Within HSE06+D3, orthorhombic LiOsWO6 in Pbcn, #60 is found to have a magnetic moment of 0.00 μB per atom. cubic Co15Ni8B6 in Fm-3m, #225 was studied in r²SCAN, where its highest magnetic moment on any atom equals 2.24 Bohr magnetons, its volume magnetization μ_0M equals 1.09 T, its magnitude of the spin polarization at the Fermi level equals 36 % and its min(E_non-FM) − E_FM equals 33 meV per magnetic atom. tetragonal BaNi2P4 in I4/mmm, #139 was studied in r²SCAN+rVV10, where its average volume per atom equals 17.4 Å³/atom. hexagonal Cs5SeI3 in P63cm, #185 was studied in r²SCAN+rVV10, where its magnetic moment equals 0.00 μB per atom. μ-Mo6Co7 was studied in r²SCAN, where its heat of formation equals 0.08 eV atom⁻¹. Within r²SCAN+rVV10, Na3TlBr4 in R-3m is found to have a calculated bandgap energy of 3.47 eV. orthorhombic XeO2F2 in Fmm2, #42 was studied in r²SCAN+D4, where its calculated bandgap energy equals 3.64 eV. α-PbO in P4/nmm was studied in HSE, where its calculated min. direct gap equals 3.23 eV. In experiments on it, the smallest direct gap is 2.84 eV (300 K, optical absorption). Within r²SCAN+rVV10, orthorhombic NaOH in Pbcm, #57 is found to have an average volume per atom of 9.3 Å³/atom. When NaOH (P21/m) is measured, the volume is 10.98 Å³/atom (diffraction). Within GGA-PBE, rhombohedral Zr5B6H4 in R-3m, #166 is found to have a heat of formation of -0.83 eV atom⁻¹. Within r²SCAN, trigonal Ti6Al2H in P-3m1, #164 is found to have an average volume per atom of 14.8 Å³/atom. Tb2TeO6 in P312 was studied in r²SCAN (remark: 4f levels left out), where its calculated min. direct gap equals 3.38 eV.